First-principles data

HfI6Rb2 (space group Fm-3m) | PBE | volume: 45.9 Å³ per atom
MoS2, sheet | revPBE | calculated band gap: 1.53 eV
C5Nb4Ta (space group C2/m), uniaxial [010] strain of -1.5% | PBEsol | longest distance from C to its first shell of neighbours: 2.245 Å | mean transverse strain: 0.392 %
PbGe2SiO8 (space group Cmmm) | PBEsol | mean electron mass: 0.19 electron masses
hcp metallic rhodium | PBE (remark: without LO-TO splitting) | top optical phonon: 237 cm⁻¹
zinc(II) sulfide (ZnS) (space group P3m1) | PBE | lattice constant a: 3.850 Å | lattice constant c: 31.46 Å | density: 4.008 g/cm³ | mean distance to the nearest neighbour: 2.358 Å | shortest distance from Zn to its first shell of neighbours: 2.357 Å | longest distance from Zn to its first shell of neighbours: 2.362 Å [lab value: ZnS (phase not stated): density = 4.1 g/cm³ (Ag-activated, small amount)]
ZrTi5 (space group P-6m2), +2% uniaxial strain along [11-20] | PET-MAD-S 1.6 (machine-learned potential) | volume: 18.6 Å³ per atom
AgNiZn (space group P-62m) | LDA | volume: 13.5 Å³ per atom
Hf2O9Pb3Zr (space group Pmm2) | PBEsol | calculated band gap: 2.14 eV
Hf2O9SnSr3 (space group P4/mmm), under 5 GPa pressure | PBE | calculated smallest direct gap: 3.433 eV
Ag2NbO6Ta (space group R-3) | HSE06@PBE | calculated smallest direct gap: 3.554 eV
AlCo6Ir2Ta3 (space group Cm), under 3 GPa pressure | vdW-DF-C09 | volume: 12.9 Å³ per atom
cubic lead titanium oxide (space group Pm-3m), input space group Pmmm, No. 47 | rVV10 (remark: doubtful: it includes the strain energy of another functional's geometry) | energy of formation: -2.54 eV per atom [lab value: PbTiO3 (macedonite, P4mm): formation enthalpy = -1198.7 kJ/mol (298.15 K)]
tungsten monocarbide (WC) (space group P63mc) | PBEsol | volume: 12.4 Å³ per atom [lab value: WC (P-6m2): volume = 10.38 Å³/atom (300 K, diffraction)]
HfTaTe4, two-dimensional crystal | PBEsol | density of states within about 0.2 eV of the Fermi level: 0.496 states/eV per atom
NaCl-type sodium bromide | PET-OMAD-S (machine-learned potential) | volume: 26.1 Å³ per atom [lab value: volume = 26.64 Å³/atom (diffraction)]